Computed values

formula	symmetry	system	functional	remark	volume [Å³/atom]	measured
hafnium titanium tin sulfide (HfTiSnS₆)	R3	-	MACE-MPA-0+D3(BJ) (machine-learned potential)	doubtful: it relaxed to a cell whose proportions differ from the given one's by over 8%	21	-
NaBiSTe	#160	-	SevenNet-0 (machine-learned potential)	-	29	-
NaLiGaSbS<sub>4</sub>	#10	-	HSE06 hybrid DFT	-	19	-
Ni2In-type Mn<sub>2</sub>Sn	#194	AFM stacking of FM (11-20) layers	DFT (PBEsol)	-	15	Mn2Sn (P63/mmc): volume 15.48 Å³/atom (diffraction)
WRu<sub>2</sub>Ni<sub>3</sub>Al<sub>4</sub>	#99	-	DFT (PBEsol)	-	13	-
Na<sub>2</sub>MgSnSSe<sub>3</sub>	#8	-	DFT (PBEsol)	-	29	-
titanium aluminum oxide (TiAlO₃)	Pnma	-	PET-OMat-S (machine-learned potential)	-	9	-
famatinite Cu3SbS4	I-42m	+1% uniaxial strain along [001]	r2SCAN meta-GGA	-	19	unstrained Cu3SbS4 (I-42m): volume 19.55 Å³/atom (diffraction)
MnFe<sub>3</sub>Pd<sub>3</sub>Ni	#25	-	DFT (PBEsol)	-	13	-
C<sub>6</sub>H<sub>12</sub>Bi<sub>2</sub>O<sub>8</sub>	#2	-	r2SCAN+D3(BJ)	-	12	-
Hg<sub>2</sub>Zn<sub>3</sub>S<sub>5</sub>	#160	-	Stillinger-Weber (force field)	-	22	-
HgB<sub>2</sub>GeO<sub>6</sub>	#148	-	PET-OMAD-S (machine-learned potential)	-	10	-
COSe	#160	pressure: 2 GPa	HSE06+D3	-	20	-
TaPdAg	#107	-	DFT (PBEsol)	-	16	-
D1a MoNi<sub>4</sub>	-	(110) plane strained biaxially by +1%	PET-OMAD-S (machine-learned potential)	-	11	unstrained MoNi4 (I4/m): volume 11.66 Å³/atom (diffraction)
Ti<sub>5</sub>NbC<sub>3</sub>	#157	-	DFT (PBEsol)	-	13	-
C<sub>4</sub>H<sub>6</sub>O<sub>4</sub>	#14	-	r2SCAN+D3(BJ)	-	9	volume 9.55 Å³/atom (150 K, diffraction)
Ag5Si3	C2/m	-	DFT (PBEsol)	-	17	-
alpha-NbPd<sub>3</sub>	-	(001) plane strained biaxially by +1.2%	DFT (PBEsol)	-	15	unstrained NbPd3 (I4/mmm): volume 15.01 Å³/atom (diffraction)
In<sub>2</sub>Al<sub>4</sub>As<sub>3</sub>Bi<sub>3</sub>	#156	-	DFT-LDA	-	29	-
La<sub>4</sub>Au<sub>3</sub>Ag	#25	-	vdW-DF2	-	31	-
CuSnZn<sub>2</sub>O<sub>4</sub>	#25	-	r2SCAN meta-GGA	-	14	-
Sn<sub>3</sub>Se<sub>3</sub>S<sub>2</sub>Te	#8	-	rev-vdW-DF2	-	26	-
Ag<sub>3</sub>AuIn<sub>5</sub>Sn<sub>3</sub>	#8	-	HSE06 hybrid DFT	-	25	-
NbRuCoAl	#216	-	DFT (PBEsol)	-	14	-
C4F6	R-3m	-	DFT-LDA	-	11	-
BaCrF<sub>6</sub>	#225	magnetic ordering: 120° spiral	DFT (PBEsol)	-	21	BaCrF6 (R-3m): volume 13.83 Å³/atom (diffraction)
Cd2Hg2S2SeTe	Amm2	-	PET-OMat-S (machine-learned potential)	-	30	-
C<sub>7</sub>H<sub>6</sub>ClNO<sub>2</sub>	#2	-	CHGNet 0.3.0+D3(BJ) (machine-learned potential)	-	10	volume 10.99 Å³/atom (293 K, diffraction)
W<sub>2</sub>Pd<sub>2</sub>AgAu	#74	pressure: 8 GPa	DFT (PBEsol)	-	15	-
Ba3Nb2SnO9	P-3m1	-	DFT (PBEsol)	-	14	-
Ta5Cu	P4/mmm	-	DFT (PBEsol)	-	17	-